Calculated properties

WSbO5 [P1] was studied in r2SCAN+rVV10, where its calculated min. direct gap equals 0.86 eV.
Within DFT-HSE06, La2YB3N6 [P-1] is found to have a calculated band-gap energy of 3.26 eV.
Within r2SCAN+U, MnVO4 [Cm] is found to have a calculated min. direct gap of 1.03 eV.
Within DFT-r2SCAN, orthorhombic Ca3ZrO5 [No. 58] is found to have an atomic volume of 13.7 A^3/atom.
La5Cu4GaAl15 [I4] was studied in DFT-r2SCAN, where its net magnetization equals 0.00 Bohr magnetons per atom.
monoclinic SZO [No. 15] was studied in DD-r2SCANH with spin-orbit coupling, where its DD-r2SCANH minimum direct gap minus fundamental gap equals 0.00 eV.
Within DFT-HSE06, trigonal SrMgSi2F12 [No. 147] is found to have a calculated min. direct gap of 10.21 eV.
Within DFT-r2SCAN, half-Heusler MnNiSb [No. 216] is found to have a maximum local magnetic moment of 3.88 μB, a μ_0M_s of 0.93 T, a magnitude of the spin polarization at the Fermi level of 56 % and a ferromagnetic stabilization energy relative to the lowest competing magnetic order of 162.5 meV per magnetic atom. In experiments on MnNiSb (F-43m), the ordered moment is 3.79 μB (for Mn, at 15 K, by polarised neutron scattering) and the saturation magnetisation is 0.842 T (C1_b half-Heusler).
monoclinic RuIrO3 [No. 11] was studied in DFT-r2SCAN, where its atomic volume equals 12.0 A^3/atom.
rhombohedral Fe8Sn [No. 148] was studied in DFT-r2SCAN, where its bulk elastic modulus equals 158 GPa.
Within DFT-r2SCAN, LiMnMoO4F [C2/c] is found to have a ΔEf of -2.33 eV atom⁻¹.
Co6NiPt [Fm-3m] (double counting: fixed, bands: pbesol, kelvin: 600) was studied in PBEsol+DMFT at 600 K with a fixed double counting, where its minimum of the magnetic-ion character at the VBM and at the CBM (DMFT, 0 if gapless or if the gap is set by a wide band) equals 0.00 %.
Within r2SCAN+U, orthorhombic NiHf2O6 [No. 19] is found to have a ΔEf of -2.75 eV atom⁻¹.
orthorhombic Cu2TiS3 [No. 59] (NSP calculation) was studied in r2SCAN+rVV10, where its ΔEf equals -0.87 eV atom⁻¹.
Within DFT-r2SCAN, the (116) surface of orthorhombic Mn3FeIr2 [No. 74] is found to have a surface formation energy of 2.12 J/m².
Within DFT-r2SCAN, rhombohedral Fe5CoPt2 [No. 166] is found to have a ΔEf of -0.18 eV atom⁻¹.
Within r2SCAN+rVV10, LaMn2SnBi5 [P3m1] is found to have a density of 8.81 g/cm3, an energy above the convex hull of competing phases of 63 meV/atom, a cohesive energy (E_coh) of 3.30 eV atom⁻¹ and a total DOS at the Fermi energy of 0.31 per eV per atom.
orthorhombic LaMgGaTe4 [No. 40] was studied in r2SCAN+rVV10, where its ΔEf equals -1.08 eV atom⁻¹.
Within r2SCAN+rVV10, triclinic Tl2Te3O7 [No. 2] is found to have a net magnetization of 0.00 Bohr magnetons per atom.
Within r2SCAN+rVV10, hexagonal CuCdSi3As5 [No. 194] is found to have a ΔEf of 0.13 eV atom⁻¹.
Within DFT-PBEsol, cubic ZrTiMn4 [No. 216] is found to have a maximum local magnetic moment of 0.68 μB, a μ_0M_s of 0.36 T, a magnitude of the spin polarization at the Fermi level of 27 % and a ferromagnetic stabilization energy relative to the lowest competing magnetic order of 15 meV per magnetic atom.
Within DFT-r2SCAN, tetragonal PbHfF8 [No. 119] is found to have a bulk elastic modulus of 78 GPa.
orthorhombic zirconium digermanide [No. 63] was studied in DFT-r2SCAN, where its density equals 7.16 g/cm3, its energy above the convex hull of competing phases equals -44 meV/atom and its total DOS at the Fermi energy equals 0.26 per eV per atom.
Within DFT-r2SCAN, rhombohedral CrRu3Si4 [No. 146] is found to have a density of 7.55 g/cm3, an energy above the convex hull of competing phases of 8 meV/atom, a cohesive energy (E_coh) of 5.68 eV atom⁻¹ and a total DOS at the Fermi energy of 0.21 per eV per atom.
hexagonal MgBe2AlP3 [No. 186] was studied in DFT-r2SCAN, where its density equals 2.40 g/cm3 and its cohesive energy (E_coh) equals 3.85 eV atom⁻¹.
monoclinic CaMg3Cd2Bi4 [No. 12] was studied in r2SCAN+rVV10, where its ΔEf equals -0.37 eV atom⁻¹.
monoclinic vanadium phosphorus trisulfide [No. 12] was studied in r2SCAN+rVV10, where its G equals 23 GPa and its modulus of elasticity equals 57 GPa.
Within r2SCAN+DMFT at 600 K with a fixed double counting, tetragonal BaFeCoAs2 [No. 119] (double counting: fixed, bands: r2scan, kelvin: 600) is found to have a minimum of the magnetic-ion character at the VBM and at the CBM (DMFT, 0 if gapless or if the gap is set by a wide band) of 0.00 %.
Within r2SCANh, cubic bismuth(III) oxide [No. 199] is found to have a calculated band-gap energy of 2.84 eV. Measurements on Bi2O3 (δ) find a band gap of 2.75 eV (indirect).
monoclinic Cu2Ti2O5 [No. 8] was studied in DFT-r2SCAN, where its calculated min. direct gap equals 1.39 eV.
Within DFT-HSE06, tetragonal Li9Ca2AlNF13 [No. 139] is found to have a calculated band-gap energy of 4.10 eV.
The (101) surface of tetragonal HfZn3 [No. 139] was studied in DFT-r2SCAN, where its work function equals 4.00 eV.